Computed values

HSEsol run on L21 SnCuNi2, -2% biaxial strain in the (111) plane finished: cell volume per atom = 12 Å^3/atom; vs measured: unstrained SnCuNi2 (Fm-3m): volume = 13.05 Å³/atom (diffraction)
PBEsol+DMFT run on Ni5Fe [P4/mmm] finished: highest long-lived on-site d-electron moment in the paramagnetic (PM) phase = 2.159 μB, maximum equal-time d-shell moment = 2.562 μB
MACE-MPA-0 (machine-learned potential) run on Ga2Ni [P4/mmm] finished: VRH shear modulus G = 40.73 GPa, aggregate Young's modulus Y (VRH) = 106.9 GPa, elastic tensor component C11 = 178.2 GPa, elastic tensor component C12 = 25.02 GPa, elastic tensor component C13 = 64.83 GPa, elastic tensor component C33 = 196.5 GPa
DFT (PBEsol) run on AgCuSi4As6 [Cm] finished: ΔHf = 0.0 eV/atom
DFT (PBEsol) run on LiGeN [Pnma] (remark: doubtful) finished: electron effective mass m* = 1.52 m0
hybrid DFT (HSE06) run on TaMoS2Se2, sheet, +2% uniaxial strain along a shortest lattice vector (remark: doubtful) finished: electron work function = 6.1 eV
DFT (PBEsol) run on lithium tetraselenophosphate (Li3PSe4) [Pmn21], -2.4% biaxial strain in the (010) plane finished: strain energy per atom = 2.780 meV/atom, average in-plane stress (tensile positive) = -0.811 GPa
HSE06+D3 run on sulfur (S) [C2/c], +0.75% biaxial strain in the (100) plane finished: cell parameter a = 12.77 Å, cell parameter along the b axis = 10.60 Å, c lattice constant = 8.776 Å, ρ_calc = 1.887 g/cc, mean NN distance = 2.027 Å, shortest center-to-vertex distance in the S coordination polyhedron = 2.020 Å; vs measured: unstrained S (octahedral (orthorhombic), Fddd): density = 2.07 g/cm³ (273 K)